First-principles data

Calculations on SrGa4Ge3 (space group P4/mmm) with PBEsol yield a volume per atom of 21.1 A^3/atom.

Calculations on CuAl (space group Cmcm) with LDA (remark: doubtful: it includes the strain energy of another functional's geometry) yield an E_f of -0.20 eV/atom. Experimentally, CuAl (C2/m) has a formation enthalpy of -9.8 kcal/mol (298 K).

With LDA, we obtain for S2 Se4 Sn2 Zr1 (space group Cm) (under 4 GPa) a calculated bandgap of 0.00 eV.

Calculations on Ba3 Ga4 Ge2 (space group C2/m) (in the unit cell of Ba3Ga4Si2) with r2SCAN yield a mean nearest-neighbor separation of 2.818 angstrom and an average nearest-neighbor distance at the 3-coordinate Ge site of 2.506 angstrom.

With PBE0, we obtain for chalcopyrite CuGaTe2 (space group I-42d) (under uniaxial strain of +1.5% in the [100] direction) a calculated E_g (direct) of 1.877 eV. In the lab, unstrained CuGaTe2 (chalcopyrite, I-42d) shows a band gap of 1.23 eV.

With SCAN, we obtain for Li4 Zn3 (space group P6/mmm) (remark: doubtful: it includes the strain energy of another functional's geometry) a relative energy vs. the I4/mmm polymorph of -71.92 meV atom⁻¹.

Calculations on P1 S1 U1 (space group P4/nmm) with HSE06 yield a total magnetic moment per atom of 0.89 μB/atom. In the lab, it shows a saturation moment per atom of 0.3433 μB (single crystal, 20 K, vibrating-sample magnetometry).

Calculations on LaRuC2 (space group Cmcm) with r2SCAN yield an E_f of -0.34 eV/atom.